* K2CuF4 (P21/c): r2SCAN+rVV10 volume per atom 15.6 A^3/atom; vs expt.: K2CuF4 (I4/mmm): volume = 15.64 Å³/atom (diffraction)
* LiMgGaH6 (No. 5): r2SCAN volume per atom 10.5 A^3/atom
* NaBa4B3N6 (No. 229): PBE volume per atom 17.9 A^3/atom; vs expt.: volume = 17.72 Å³/atom (diffraction)
* K2LiGaF6 (No. 225): HSE06 volume per atom 12.8 A^3/atom
* KNaCoO3 (C2/c): r2SCAN+U volume per atom 13.3 A^3/atom
* BiRhO3 (Pnma): r2SCAN+rVV10 volume per atom 12.1 A^3/atom
* Rb2SrGe4 (No. 160): HSE06 volume per atom 32.3 A^3/atom
* Na2AuH6 (No. 225): r2SCAN volume per atom 10.5 A^3/atom
* Mg2Cu3Zn (No. 166): PBE volume per atom 15.0 A^3/atom
* Zr5S9F2 (No. 12): r2SCAN volume per atom 24.8 A^3/atom
* GdNbPt6 (No. 225): r2SCAN volume per atom 16.5 A^3/atom
* LiMnPtSn (No. 216): r2SCAN volume per atom 15.9 A^3/atom